As measured, Al3Pt2 (phase not stated) has a density of 9.862 g/cm³ (phase stable below 1794 K, X-ray). Within r²SCAN, Al3Pt2 (P-3m1, trigonal) is found to have a density of 9.82 g/cm^3, an atomisation energy per atom of 5.51 eV per atom and a D(E_F) of 0.166 per eV per atom. CaO5Ti2 (C2/m, monoclinic) was studied in r²SCAN, where its E_form equals -3.3 eV per atom. Within HSE, Pb2ZnWO6 (R-3) is found to have a net magnetic moment μ of 0.0 μB/atom. CsSe5Ta (C222_1, orthorhombic) (no spin) was studied in r2SCAN+rVV10, where its V/N equals 39 Å3/atom. LaFeReO6 (C2/c) was studied in r²SCAN, where its V/N equals 13 Å3/atom. Within r²SCAN, Ba2GaO6Ta (Fm-3m, cubic) is found to have a V/N of 13 Å3/atom. Cs4EuSi2Te6 (C2) was studied in GGA-PBE, where its V/N equals 44 Å3/atom. 3R-molybdenum sulfoselenide was studied in r2SCAN+D4, where its net magnetic moment μ equals 0.0 μB/atom. CsMnCl4 (R-3) (element: Mn) was studied in r2SCAN+U+V (U and V by linear response), where its maximum local magnetic moment (r2SCAN+U+V) equals 4.03 μ_B. Within r2SCAN+U, V3O4 (I41md) is found to have an E_form of -2.4 eV per atom. O4ThTi (I4_1/amd, tetragonal) was studied in HSE, where its theoretical smallest valence-to-conduction band separation at the same k-point equals 5.80 eV and its density equals 6.44 g/cm^3. When Al2Si2O5(OH)4 (P1) is measured, the volume is 9.67 Å³/atom (2 K, diffraction). Within r2SCAN+rVV10, Al2Si2O5(OH)4 (P1) is found to have a V/N of 10 Å3/atom.